DFT results

| crystal | symmetry | case | measured | theory | result |
|---|---|---|---|---|---|
| LiCrSi$_{2}$O$_{6}$ | C2/c | in the ferromagnetic phase | LiCrSi2O6 (monoclinic pyroxene, low-temperature, P21/c): ordered moment 2.06 μB (powder, for Cr, neutron diffraction) | HSE06 | maximum local spin moment 2.865 μB |
| ordered NiGe$_{0.5}$Si$_{0.5}$ | Cm | - | - | LDA | atomic volume 12.1 Å³/atom |